## HfZrO4 (space group Pc)
r2SCAN meta-GGA results
calculated largest eigenvalue gap in the neighborhood of the Fermi level: 4.323 eV
calculated energy separation between the highest filled and lowest empty states: 4.323 eV

## monoclinic Na₃Ag₂Cl₅ (space group C2/m)
PBE0@PBE results
calculated largest eigenvalue gap in the neighborhood of the Fermi level: 4.961 eV
calculated energy separation between the highest filled and lowest empty states: 4.961 eV

## tetragonal ordered Cd₀.₅Hg₀.₅Se (space group P4̄m2)
HSE06 hybrid DFT results
calculated largest eigenvalue gap in the neighborhood of the Fermi level: 0.767 eV
calculated energy separation between the highest filled and lowest empty states: 0.767 eV

## tetragonal Pb₆SnSe₇ (space group I4/mmm)
r2SCAN meta-GGA results
calculated largest eigenvalue gap in the neighborhood of the Fermi level: 0.389 eV
calculated energy separation between the highest filled and lowest empty states: 0.389 eV

## monoclinic GaAl₂N₃ (space group Pm), Ti incorporated on the Ga sublattice (site 1 of 2), 1 out of 4
DFT (PBE) results
remark: doubtful: the moment doesn't fit the electron count, so bands are partly filled on this k-mesh
calculated largest eigenvalue gap in the neighborhood of the Fermi level: 2.946 eV
calculated energy separation between the highest filled and lowest empty states: 0.000 eV
observed: GaAl2N3 (alloy, P63mc): band gap 4.87 eV (film, optical transmittance and reflectance)

## monoclinic Sr₂HfSnO₆ (space group C2/m), neutral O vacancy defect (3-fold site), supercell of 30 atoms
r2SCAN meta-GGA results
calculated largest eigenvalue gap in the neighborhood of the Fermi level: 3.470 eV
calculated energy separation between the highest filled and lowest empty states: 3.470 eV

## tetragonal ordered Ge₀.₅Si₂.₅N₄ (space group I4̄)
PBE0 results
calculated largest eigenvalue gap in the neighborhood of the Fermi level: 5.836 eV
calculated energy separation between the highest filled and lowest empty states: 5.836 eV

## rhombohedral ScInO₃ (space group R3̄)
DFT (PBE) results
calculated largest eigenvalue gap in the neighborhood of the Fermi level: 3.069 eV
calculated energy separation between the highest filled and lowest empty states: 3.069 eV

## rhombohedral perovskite LaCrO₃, Ti incorporated on the Cr sublattice, 1 out of 8
DFT-LDA results
calculated largest eigenvalue gap in the neighborhood of the Fermi level: 0.973 eV
calculated energy separation between the highest filled and lowest empty states: 0.000 eV
observed: undoped LaCrO3 (Pnma): band gap 3.21 eV (powder)

## perovskite BaZrS₃ (space group Pnma), Bi incorporated on the Zr sublattice, 25% Bi doping
r2SCAN meta-GGA results
calculated largest eigenvalue gap in the neighborhood of the Fermi level: 1.130 eV
calculated energy separation between the highest filled and lowest empty states: 0.000 eV
observed: undoped BaZrS3 (distorted perovskite, Pnma): band gap 1.85 eV (ceramic, optical measurement)

## Ba3Hf2SnO9 (space group P-3m1), neutral Hf-on-Ba antisite (site 1 of 2), 30-atom cell
HSE06@PBE results
calculated largest eigenvalue gap in the neighborhood of the Fermi level: 3.261 eV
calculated energy separation between the highest filled and lowest empty states: 3.261 eV

## rhombohedral KLuF₄ (space group R3̄m), neutral Lu vacancy defect, supercell of 24 atoms
HSE06@PBE results
calculated largest eigenvalue gap in the neighborhood of the Fermi level: 4.852 eV
calculated energy separation between the highest filled and lowest empty states: 3.577 eV
net spin magnetic moment per cell: 1 Bohr magnetons
largest local magnetic moment (spin contribution): 0.417 Bohr magnetons